formula	space group	system	method	calculated band-gap energy [eV]	expt.
cubic Ni₃In	#221	applied [001]–[110] shear of +3%	optB86b-vdW	0.00	unstrained Ni3In (P63/mmc): band gap 0 eV (a metal, no gap)
VO₂(R)	-	applied [001]–[100] shear of +1.5%	PBEsol+DMFT	0.00	unstrained VO2 (monoclinic): band gap 0.7 eV (semiconducting phase below 67 C)
orthorhombic Ca₃LaTe₄	#65	in the unit cell of Ca₃LaSe₄	r2SCAN-L	0.00	-
rhombohedral CaCuF₆	#148	-	PBEsol	0.00	-
cubic Ti	#227	-	r2SCAN	0.00	Ti (P63/mmc): band gap 0 eV (a metal, no gap)
rhombohedral SbAgSe₂	#166	-	HSE06	0.28	SbAgSe2 (Fm-3m): band gap 0.58 eV (298 K)
hexagonal AsF₃	#194	-	HSE06	4.35	-
monoclinic Ta₃SBr₇	#8	[010] axis strained uniaxially by -1.5%	HSE12	1.85	-
monoclinic Li₂Au₂SeS	#12	-	mBJ	1.78	-
C6H14N4O4Se2	P-1	-	vdW-DF3-opt2	2.00	-
tetragonal La₂BiAlO₆	#87	-	B3LYP	3.20	-
HfTe	P4/nmm	+1.2% biaxial strain in the (001) plane	LDA	0.00	-